{"compound": "boron nitride", "space_group": "P-6m2", "system": "-1.5% axial strain in the [1-100] direction", "method": "HSE06", "calculated band gap [eV]": 5.68, "experiment": "unstrained BN (P-6m2): optical gap 6.04 eV (deep-UV cryogenic micro-photoluminescence of the exciton)"}